Compound, Symmetry, Case, Method, Result, experiment
SnGe3O6, No. 146, -, r2SCAN+rVV10, lowest ω_opt(Γ) (< 0 if imaginary) 133.6 1/cm, -
KBiSe2 (potassium bismuth selenide), No. 160, -, LDA, lowest ω_opt(Γ) (< 0 if imaginary) 70.62 1/cm, -
Sr-Zn-Al compound Sr2Zn3Al, No. 187, -, GGA-PBEsol, lowest ω_opt(Γ) (< 0 if imaginary) 68.65 1/cm, -
Mg5Se2Te3, No. 119, -, GGA-PBEsol, lowest ω_opt(Γ) (< 0 if imaginary) 37.79 1/cm; ⟨ε∞⟩ 5.362; mean long-wavelength refractive index 2.316; refractive index difference ne − no 0.004, -
NaLa2RbTe4 (sodium lanthanum rubidium telluride), No. 10, -, MACE-MPA-0 (machine-learned potential), lowest ω_opt(Γ) (< 0 if imaginary) 39.93 1/cm, -
Y6C3Se2S, C2/m, "+1.5% biaxial strain in the (001) plane, other dimensions held", GGA-PBEsol, lowest ω_opt(Γ) (< 0 if imaginary) 116.4 1/cm, -
GaInSSe2, No. 160, -, PBEsol+D3, lowest ω_opt(Γ) (< 0 if imaginary) 33.59 1/cm, -
Nb4Si3GeTe4, No. 121, -, rVV10, lowest ω_opt(Γ) (< 0 if imaginary) 69.36 1/cm, -
Ti-Rh compound TiRh4, No. 87, -, GGA-PBEsol, lowest ω_opt(Γ) (< 0 if imaginary) 158.2 1/cm; phonon-limited basal-plane resistivity at room temperature 23.91 uOhm cm; phonon-limited electrical resistivity ρc at room temperature 26.30 uOhm cm; λ 0.319; electron mean free path λ (300 K) 5.766 nm, -
TaS2 (tantalum sulfide), No. 166, [1-100] axis strained uniaxially by -1.6%, rVV10, lowest ω_opt(Γ) (< 0 if imaginary) 205.5 1/cm, -
Ti2CuAg3, P-6m2, -, EAM (force field), lowest ω_opt(Γ) (< 0 if imaginary) -40.09 1/cm, -
tetragonal GeO2, -, -, r²SCAN, lowest ω_opt(Γ) (< 0 if imaginary) 166.5 1/cm; ⟨ε∞⟩ 4.009; mean long-wavelength refractive index 2.002; refractive index difference ne − no 0.081, "electronic permittivity = 4.4 (along c), refractive index = 2.05 (tetragonal, rutile); GeO2 (hexagonal, P3121): size of the birefringence = 0.04"